Calculated properties

MgAs2O5 in P-1 was studied in DFT-r2SCAN, where its bulk modulus B0 equals 38 GPa.
Within r2SCAN+rVV10, BSe in Cmc2_1, orthorhombic is found to have a bulk modulus B0 of 46 GPa.
Mn4Fe3CuAs4 in P4/nmm, tetragonal was studied in DFT-r2SCAN, where its bulk modulus B0 equals 95 GPa.
Within DFT-r2SCAN, MgSnP2 in Pna2_1, orthorhombic is found to have a bulk modulus B0 of 62 GPa.
Ni3InGa2 in P6/mmm was studied in DFT-r2SCAN, where its bulk modulus B0 equals 134 GPa.
AlAsO4 in P2_1/c, monoclinic was studied in DFT-r2SCAN, where its bulk modulus B0 equals 114 GPa. When AlAsO4 (trigonal, P3121) is measured, the bulk modulus is 36 GPa.
Within DFT-r2SCAN, TiWMnCo3Ge3 in Pmn2_1, orthorhombic is found to have a bulk modulus B0 of 164 GPa.
HfMn26Co27 in Pm-3m, cubic was studied in DFT-r2SCAN, where its bulk modulus B0 equals 201 GPa.
Within DFT-r2SCAN, PbTa7O19 in P2, monoclinic is found to have a bulk modulus B0 of 186 GPa.
2H-NbS2 in P63/mmc was studied in DFT-r2SCAN, where its bulk modulus B0 equals 38 GPa. Experimentally, NbS2 (3-layer polytype, R3m) has a bulk modulus of 57 GPa (powder X-ray diffraction in a diamond anvil cell to 14 GPa).
Li7Sr4CuSi4O16 in P-4, tetragonal was studied in DFT-r2SCAN, where its bulk modulus B0 equals 99 GPa.
ZnBe3Te4 in P3m1, trigonal was studied in DFT-r2SCAN, where its bulk modulus B0 equals 56 GPa.